Simulation summary

We ran r2SCAN meta-GGA on BiBa5PO2 (#8) and found that its average electron effective mass is 0.76 m_e.

We ran DFT (PBEsol) on CuAlTiSe4 (I-4) and found that its average electron effective mass is 1.01 m_e.

When C13H11Br2N2Sb (Cm) (-1% biaxial strain in the (001) plane) is calculated with DFT (PBEsol) (remark: doubtful: the cell may not be fully relaxed), the average electron effective mass is 3.28 m_e.

We ran r2SCAN meta-GGA on MgRbP (#129) and found that its average electron effective mass is 0.21 m_e.

We ran r2SCAN meta-GGA on SnSi5C6 (#146) and found that its average electron effective mass is 0.38 m_e.

When C4H5N3O5 (#2) is calculated with HISS, the average electron effective mass is 3.85 m_e.

When C3H5N3O8 (#36) is calculated with DFT-LDA (remark: doubtful), the average electron effective mass is 6.87 m_e.

We ran SCAN on cubic perovskite PbCsBr3 (+1% axial strain in the [110] direction) and found that its average electron effective mass is 0.22 m_e.

We ran DFT (PBEsol) on Ga2Se2Te (#109) ((100) in-plane biaxial strain of -1%) (remark: doubtful) and found that its average electron effective mass is 0.34 m_e.

When SiO2 (amorphous) is measured, the electron mass is 0.5 m_e (film, tunnelling effective mass, thermally grown thin oxide, Fowler-Nordheim tunnelling). When SiO2 (#9) ([010]–[001] shear strain: +3%) is calculated with GLLB-SC, the average electron effective mass is 0.60 m_e.

We ran HSE06 hybrid DFT on AuNaCaGeS4 (#5) ((010) in-plane biaxial strain of -4.5%) and found that its average electron effective mass is 0.49 m_e.

When COTe (#160) is calculated with rVV10, the average electron effective mass is 0.94 m_e.

When Ga2ZnGeO6 (#146) is calculated with sX-LDA, the average electron effective mass is 0.27 m_e.

When C6H6BrN (#11) (under an applied pressure of 6 GPa) is calculated with HSE06+D3(BJ), the average electron effective mass is 2.29 m_e.

We ran DFT-LDA on AgMg2F5 (#63) and found that its average electron effective mass is 0.54 m_e.

When Bi2S3 (Pnma) is measured, the electron mass is 0.76 m_e (polycrystal, 3.4e+19 carriers per cm³, 295 K). When Bi2S3 (#159) (+1.6% (0001) biaxial strain, out-of-plane dimension fixed) is calculated with DFT (PBEsol), the average electron effective mass is 0.23 m_e.

When Al2GaIn3Sb6 (#21) is calculated with r2SCAN meta-GGA, the average electron effective mass is 0.04 m_e.

We ran r2SCAN meta-GGA on ilmenite-type ZnGeO3 (#148) ([0001]–[1-100] shear strain: +1.5%) and found that its average electron effective mass is 0.25 m_e.

We ran PBEsol+D3(BJ) on CClN (Pmmn) (at 3 GPa) and found that its average electron effective mass is 0.73 m_e.

When GaAsO4 (#12) is calculated with DFT (PBEsol), the average electron effective mass is 0.23 m_e.

When LiCdInSe3 (Cm) (+2% biaxial strain in the (010) plane) is calculated with DFT (PBEsol), the average electron effective mass is 0.14 m_e.

We ran r2SCAN meta-GGA on CuLaOS (#129) and found that its average electron effective mass is 0.62 m_e.

When ZrSiC2 (P3m1) (+1.5% biaxial strain in the (0001) plane, other dimensions held) is calculated with DFT (PBEsol), the average electron effective mass is 0.32 m_e.

When GaAlS2Se (#36) (+1.6% (010) biaxial strain, out-of-plane dimension fixed) is calculated with r²SCAN+D3(BJ), the average electron effective mass is 0.43 m_e.